DFT results

| crystal | symmetry | theory | result | measured |
|---|---|---|---|---|
| Br$_9$Cs$_3$Pu$_2$Sr | P$\bar{3}$m1 | r2SCAN+U | magnetic moment at the Pu site 5.55 Bohr magnetons | - |
| Fe$_2$InY | Pmma | r²SCAN | magnetic moment at the Y site -0.17 Bohr magnetons; magnetic moment at the In site -0.05 Bohr magnetons | - |
| CoGeMn | P$\bar{6}$2m | r²SCAN | magnetic moment at the Mn site 3.39 Bohr magnetons; magnetic moment at the Ge site -0.09 Bohr magnetons | CoGeMn (hexagonal Ni2In-type, P63/mmc): ordered moment = 2.4 μB (for Mn, NMR) |
| Br$_{12}$CoNi$_5$ | C2/m | r2SCAN+U+rVV10 | magnetic moment at the Co site 2.66 Bohr magnetons | - |
| MnO$_7$P$_2$ | P6$_3$/m | r2SCAN+U | magnetic moment at the Mn site 2.58 Bohr magnetons | - |
| ordered AmSe$_{1.75}$S$_{0.25}$ | P1 | r²SCAN | magnetic moment at the S site -0.17 Bohr magnetons | - |
| CuMn4GaSe8 | F-43m | r²SCAN | magnetic moment at the Cu site -0.17 Bohr magnetons; magnetic moment at the Mn site 3.98 Bohr magnetons; magnetic moment at the Ga site 0.05 Bohr magnetons | - |
| Li$_3$Mn$_2$ScSe$_6$ | C2/m | r²SCAN | magnetic moment at the Mn site 3.99 Bohr magnetons; magnetic moment at the Sc site 0.03 Bohr magnetons | - |
| Cl$_6$CuPb$_2$ | P2$_1$/c | r2SCAN+rVV10 | magnetic moment at the Cu site 0.58 Bohr magnetons | - |
| B$_2$SiTi$_5$ | I4/mcm | r²SCAN | magnetic moment at the Si site -0.05 Bohr magnetons; magnetic moment at the B site -0.06 Bohr magnetons | - |
| Ag$_2$Br$_8$PdTl | P2/m | r2SCAN+rVV10 | magnetic moment at the Pd site 0.57 Bohr magnetons | - |
| Al$_3$CoSc$_6$ | P2$_1$/m | r²SCAN | magnetic moment at the Co site 1.52 Bohr magnetons | - |
| Ge$_4$La$_2$Ni$_3$Pt | P$\bar{4}$m2 | r²SCAN | magnetic moment at the Pt site 0.16 Bohr magnetons | - |
| BaCoMnP$_2$ | I$\bar{4}$m2 | r²SCAN | magnetic moment at the Ba site 0.03 Bohr magnetons; magnetic moment at the Mn site 3.13 Bohr magnetons; magnetic moment at the Co site -1.41 Bohr magnetons; magnetic moment at the P site -0.08 Bohr magnetons | - |
| BaCuMnS3 | Cmcm | r²SCAN | magnetic moment at the Cu site -0.11 Bohr magnetons; magnetic moment at the Mn site 4.01 Bohr magnetons | - |
| Co$_2$Fe$_2$Ge | R$\bar{3}$m | r²SCAN | magnetic moment at the Fe site 2.85 Bohr magnetons; magnetic moment at the Co site 1.65 Bohr magnetons | - |
| Cl$_6$Fr$_2$Ru | Fm$\bar{3}$m | r2SCAN+rVV10 | magnetic moment at the Ru site 1.35 Bohr magnetons; magnetic moment at the Cl site 0.05 Bohr magnetons | - |
| KN$_3$O$_{11}$Pu | C2/c | r2SCAN+U | magnetic moment at the Pu site 1.63 Bohr magnetons | - |
| Ca$_2$O$_6$PtY | P2$_1$/c | r²SCAN | magnetic moment at the Pt site 0.34 Bohr magnetons | - |
| Sc3MnNi8 | R3m | r²SCAN | magnetic moment at the Mn site 4.03 Bohr magnetons | - |
| As$_2$BaO$_8$Ru | P$\bar{3}$ | r²SCAN | magnetic moment at the Ru site 1.16 Bohr magnetons | - |
| Sr3CdIrO6 | R-3c | r²SCAN | magnetic moment at the Ir site 0.46 Bohr magnetons | - |
| AlFe$_2$La | R3m | r²SCAN | magnetic moment at the La site -0.23 Bohr magnetons; magnetic moment at the Al site -0.08 Bohr magnetons | - |
| LiNa$_4$Pa$_3$S$_8$ | R$\bar{3}$m | r²SCAN | magnetic moment at the Pa site 1.03 Bohr magnetons | - |
| F$_6$KNp | R$\bar{3}$m | r2SCAN+U | magnetic moment at the Np site 1.78 Bohr magnetons | - |
| Na3PaTi2Te6 | C2/m | r2SCAN+rVV10 | magnetic moment at the Pa site 0.88 Bohr magnetons; magnetic moment at the Ti site 1.28 Bohr magnetons | - |
| CrCu$_2$O$_4$ | I4$_1$/amd | r2SCAN+U | magnetic moment at the Cu site 0.64 Bohr magnetons; magnetic moment at the Cr site -1.41 Bohr magnetons; magnetic moment at the O site 0.11 Bohr magnetons | - |
| Ni$_6$PdPt$_{12}$ | R$\bar{3}$ | r²SCAN | magnetic moment at the Ni site 1.05 Bohr magnetons; magnetic moment at the Pd site 0.18 Bohr magnetons | - |
| Ti7V6 | R-3m | r²SCAN | magnetic moment at the V site 0.12 Bohr magnetons | - |
| LaO$_5$Rh$_2$ | Pnma | r²SCAN | magnetic moment at the Rh site 0.25 Bohr magnetons | - |
| Cl$_4$EuSr | P4/mmm | r2SCAN+rVV10 | magnetic moment at the Eu site 6.90 Bohr magnetons | - |
| Sr3CaPu2N6 | C2/m | r²SCAN | magnetic moment at the Pu site 2.87 Bohr magnetons | - |